Simulation summary

According to AM05, CdSnS2 [R3m] has a directionally averaged hole effective mass (harmonic mean) of 0.784 mₑ.
According to HSE06@PBE, orthorhombic O5Ta2 [Pbam, orthorhombic] has a calculated E_g of 4.76 eV. In experiments on O5Ta2 (Amm2), the band gap is 4.0 eV (powder, diffuse reflectance).
At the GFN1-xTB (tight binding) level, GaAl4As4Bi [R3m] (remark: without LO-TO splitting) shows a highest-frequency Γ mode without LO–TO splitting of 320 cm^-1.
According to DFT (PBE), Ni2In-type Cu2In has an average volume per atom of 15.5 Å^3/atom.